Simulation summary

| Compound | Symmetry | System | Method | Remark | Result | measured |
|---|---|---|---|---|---|---|
| Rb4HCl2Br | P2/m, monoclinic | under uniaxial strain of +0.5% in the [100] direction | HSE | - | a-axis lattice constant 8.172 Å; lattice constant b 4.694 Å; lattice constant c 8.137 Å; crystallographic density Dx 2.784 g/cm³; average distance from each atom to its closest neighbor 3.290 Å; minimum first-shell coordination distance d_min of Cl 3.274 Å | - |
| zinc-blende cadmium monosulfide | - | under uniaxial strain of +2% in the [001] direction | DFT-LDA | - | volume 24 Å3/atom | unstrained CdS (F-43m): volume 24.81 Å³/atom (diffraction) |
| YCuSe2 | C2/m, monoclinic | - | r2SCAN+D3(BJ)-ATM | doubtful: it includes the strain energy of another functional's geometry | formation energy from the elements -1.4 eV/atom | - |
| L10 VIr | - | - | r²SCAN | - | frequency of the lowest Γ-point optical mode (negative values denote imaginary frequencies) 175.1 cm^-1 | - |
| Mg2ZnCdPt2O8 | Imm2, orthorhombic | - | SevenNet-l3i5 (machine-learned potential) | - | volume 12 Å3/atom | - |
| InAlPSb | Pmm2, orthorhombic | in the unit cell of InGaPSb | r²SCAN | - | average distance from each atom to its closest neighbor 2.567 Å; ⟨dNN⟩ (Al site, 4-fold coordination) 2.497 Å | - |
| Y3ScC2Se2 | P3m1, trigonal | - | GGA-PBEsol | - | frequency of the lowest Γ-point optical mode (negative values denote imaginary frequencies) 74.99 cm^-1 | - |
| SrCa2P2 | P-3m1 | - | GGA-PBEsol | - | effective mass of electrons 0.70 m_0 | - |